Simulation summary

| crystal | symmetry | case | method | remark | highest Γ-point phonon frequency [cm-1] | experimental value |
|---|---|---|---|---|---|---|
| Cu3TaS3Te | R3m | - | LDA | without LO-TO splitting | 416 | - |
| Cu3Sc3Se8Si | P-4, No. 81 | (001) biaxial strain, ε = -3.6% | PET-OMAD-S (machine-learned potential) | without LO-TO splitting | 399 | - |
| TaW4 intermetallic | R-3m, No. 166 | - | EAM (force field) | without LO-TO splitting | 204 | - |
| B20 CoSi | - | uniaxial [110] strain of -2.4% | PET-OMat-S (machine-learned potential) | without LO-TO splitting | 444 | unstrained CoSi (P213): highest zone-centre phonon = 420 cm⁻¹ (single crystal, infrared reflectivity) |
| φ-AgIn2 | I4/mcm, No. 140 | (110) biaxial strain, ε = -4.5% | r2SCAN | without LO-TO splitting | 202 | - |
| BaPdO3 (barium palladium oxide) | C2/m, No. 12 | - | r2SCAN+D3(BJ)-ATM | without LO-TO splitting | 599 | - |
| BaAs3 | C2/m | +0.8% biaxial strain in the (001) plane | PBEsol | without LO-TO splitting | 240 | - |
| Ag3PS4 | Pmn2_1, No. 31 | (100) biaxial strain, ε = +0.5% | r2SCAN | without LO-TO splitting | 531 | - |
| Zn4AsPN6 | Cm | +2% biaxial strain in the (010) plane, other dimensions held | PBEsol | without LO-TO splitting | 899 | - |
| C5Si2TiV2 | P3m1, No. 156 | in the unit cell of TiNb2Si2C5 | PET-MAD-S 1.6 (machine-learned potential) | without LO-TO splitting | 742 | - |
| Nb2Al intermetallic | I4/mmm, No. 139 | - | PBEsol+SOC | without LO-TO splitting | 310 | - |
| AsCa2ClS2Zn2 | Imm2, No. 44 | - | PBEsol | without LO-TO splitting | 421 | - |
| HfTa5C6 | P-3m1 | - | PBEsol | without LO-TO splitting | 686 | - |
| BaSrAg2Zn2 intermetallic | P-3m1, No. 164 | - | PET-OMAD-S (machine-learned potential) | without LO-TO splitting | 169 | - |
| InGeGaTe3 | I4mm | - | PBEsol | without LO-TO splitting | 137 | - |
| Pb2SnSTe2 | P3m1 | at 1.5 GPa | PBEsol | without LO-TO splitting | 183 | - |
| MnCo2Ge (manganese cobalt germanide) | Fm-3m, No. 225 | pressure: 10 GPa | PET-OMat-S (machine-learned potential) | without LO-TO splitting | 288 | - |
| Ge2InTe3 | P-3m1, No. 164 | - | PET-MAD-S 1.6 (machine-learned potential) | without LO-TO splitting | 154 | - |
| Ta2Si | P-3m1 | -3% biaxial strain in the (10-10) plane, other dimensions held | MACE-MPA-0 (machine-learned potential) | without LO-TO splitting | 454 | - |
| PbGe4 (lead germanide) | R3m, No. 160 | - | PBEsol | without LO-TO splitting | 260 | - |
| KMgAsCl6 | P312 | - | r2SCAN | without LO-TO splitting | 314 | - |
| Al2Sn2Se3S | Fmm2 | -1.5% uniaxial strain along [010] | r2SCAN | without LO-TO splitting | 447 | - |
| NaGaSnS4 (sodium gallium tin sulfide) | I-4, No. 82 | - | PBEsol | without LO-TO splitting | 362 | - |
| WPd2In intermetallic | P4/mmm, No. 123 | - | HSE12s+SOC | without LO-TO splitting | 176 | - |